crystal & symmetry & case & functional & remark & volume [Å³/atom] & experimental value \\
\hline
ordered SnS$_{0.4}$Se$_{0.2}$Te$_{0.4}$ & No. 107 & under 3 GPa pressure & PET-OMat-S (machine-learned potential) & - & 27.4 & - \\
tin carbide SnC & No. 194 & - & r²SCAN+D3(BJ) & - & 22.8 & - \\
yttrium silver oxide YAgO$_2$ & No. 194 & (0001) in-plane biaxial strain of +3.6% & optB88-vdW & - & 17.6 & - \\
ordered K$_{0.5}$Na$_{0.5}$ZnF$_3$ & No. 225 & uniaxial [001] strain of -3% & PW91 & - & 13.3 & - \\
monoclinic Cu$_2$SnS$_3$ & - & - & PET-OMat-S (machine-learned potential) & - & 20.4 & volume 20.11 Å³/atom (diffraction) \\
TaNbCN & No. 123 & (001) in-plane biaxial strain of +1.2% & r2SCAN & - & 11.2 & - \\
Ge$_2$SbGaTe$_5$ & No. 156 & (0001) in-plane biaxial strain of +1% & rev-vdW-DF2 & - & 28.5 & - \\
AlBN$_2$ & No. 160 & (0001) in-plane biaxial strain of -1% & PET-MAD-S 1.6 (machine-learned potential) & - & 8.0 & - \\
intermetallic PtAgCuAl & No. 47 & uniaxial [001] strain of +1.2% & PET-OMat-S (machine-learned potential) & - & 14.8 & - \\
intermetallic CoNi & No. 74 & - & EAM (force field) & - & 11.8 & - \\
titanium nitride TiN & - & - & r²SCAN+rVV10 & - & 9.4 & volume 9.49 Å³/atom (diffraction) \\
Mn$_6$AlBSb & No. 174 & FM ordering & PBE & - & 12.6 & - \\
lithium phosphide Li$_3$P & No. 191 & - & PBEsol & - & 19.4 & Li3P (P63/mmc): volume 14.63 Å³/atom (167 K, diffraction) \\
GeC2O6 & C222 & - & SevenNet-0 (machine-learned potential) & - & 10.7 & - \\
calcium manganese tin oxide CaMnSnO$_4$ & No. 74 & uniaxial [100] strain of +1% & PBE & - & 14.1 & - \\
Ga5AlP6 & P3m1 & +0.5% biaxial strain in the (0001) plane & GFN1-xTB (tight binding) & - & 22.5 & - \\
Ba2ZrTiO6 & P4/mmm & at 2 GPa & PW91 & - & 14.0 & - \\
In2Ga2AsSb3 & Imm2 & at 0.5 GPa & vdW-DF-cx & - & 26.7 & - \\
WMoSe4 & P-6m2 & +1.2% biaxial strain in the (0001) plane & PET-OMAD-S+D3(BJ) (machine-learned potential) & - & 19.1 & - \\
1T'-MoTe$_2$ & - & - & rev-vdW-DF2 & - & 25.5 & MoTe2 (P63/mmc): volume 24.96 Å³/atom (diffraction) \\
K2BrI & P4/mmm & - & r2SCAN & - & 40.6 & - \\
RuNi$_3$Ge$_3$Si & No. 6 & (001) in-plane biaxial strain of -1.2% & SevenNet-0 (machine-learned potential) & doubtful: it relaxed to a cell whose proportions differ from the given one's by over 8% & 13.6 & - \\
Sr2TiSnO6 & I4/m & -1.6% uniaxial strain along [100] & rigid-ion Morse (force field) & doubtful: this method may have relaxed the cell to another structure than the given one & 12.6 & - \\
TiTaC2 & R-3m & - & vdW-DF2 & - & 11.4 & - \\